Calculated properties

At the PBEsol level, PtRu3 in Pmmm (same cell size and shape as PtCu3) shows a density of electronic states g(E) within roughly 0.2 eV on either side of the Fermi level of 0.880 states/eV per atom, a mean magnitude of the group velocity on the Fermi surface of 5.430 10⁵ m/s, a Drude plasma energy ħω_p averaged over directions of 9.015 eV and a ρ_0λ averaged over transport directions of 4.335 10⁻¹⁶ Ω m².

According to SCAN, AlB2-type ZrB2 in P6/mmm has a V/N of 10 Å^3/atom. As measured, it has a volume of 10.18 Å³/atom (diffraction).

At the PBEsol level, Ca2AsBr in R-3m (same cell size and shape as Ca2AsI) shows a min. optical phonon freq. at Γ (imag. as negative) of 37.26 cm-1, a mean electronic dielectric constant ε_∞ of 5.891 and a static refractive index n(0) averaged over directions of 2.427.

According to PBE+D3(BJ), δ-AuSn (external pressure of 6 GPa) has a calculated VBM–CBM gap of 0.0 eV. As measured, AuSn (B8_1, P63/mmc) at ambient pressure has a band gap of 0 eV (a metal, no gap).

According to PBE, BN in F-43m (biaxially strained by -3% in the (001) plane) has a V/N of 6 Å^3/atom. Experimentally, unstrained BN (F-43m) has a volume of 5.91 Å³/atom (diffraction).

According to TASK, wurtzite BeO (external pressure of 6 GPa) has a calculated lowest direct band-gap energy E_dir of 10.17 eV. As measured, BeO (wurtzite, P63mc) at ambient pressure has a band gap of 10.6 eV.

According to PBEsol, antiperovskite Ca3NSb ([001] axis strained uniaxially by +0.8%) has a V/N of 22 Å^3/atom. Experiment gives unstrained Ca3NSb (Pm-3m) a volume of 22.87 Å³/atom (diffraction).

At the LAK level, wurtzite AlN in P63mc (biaxially strained by +2% in the (0001) plane) shows a conduction-band effective mass of 0.31 m_0.

At the LDA (VWN) level, AlRu in P63/mmc shows a calculated VBM–CBM gap of 0.0 eV. As measured, AlRu (Pm-3m) has a band gap of 0 eV (metallic, no gap).

At the r2SCAN level, rock-salt HfN (external pressure of 20 GPa) shows a calculated VBM–CBM gap of 0.0 eV. Experimentally, HfN (Fm-3m) at ambient pressure has a band gap of 0 eV (a metal, no gap).

At the optB86b-vdW level, BeCdSSe in P3m1 shows a Θ_D (elastic) of 275.3 K.

At the PBE level, antifluorite Na2Te ([001] axis strained uniaxially by -3%) shows a V/N of 32 Å^3/atom. When unstrained Na2Te (Fm-3m) is measured, the volume is 32.60 Å³/atom (diffraction).

According to WC, VMo3N4 in P-6m2 has a density of electronic states g(E) within roughly 0.2 eV on either side of the Fermi level of 0.465 states/eV per atom.

According to PBEsol, W in Im-3m (biaxially strained by +2% in the (111) plane) has a ρ_0λ within the basal plane of 8.434 10⁻¹⁶ Ω m², a ρλ along the c-axis of 8.187 10⁻¹⁶ Ω m², a strain energy of 20.91 meV/atom and a direction-averaged in-plane stress σ_ip (positive for tension) of 10.46 GPa.

At the PET-OMAD-S (machine-learned potential) level, wurtzite ZnS shows an energy difference ΔE with respect to the zincblende phase of 2.23 meV/atom.

According to PBEsol, cubic Ca2Ge has a compression modulus of 37 GPa.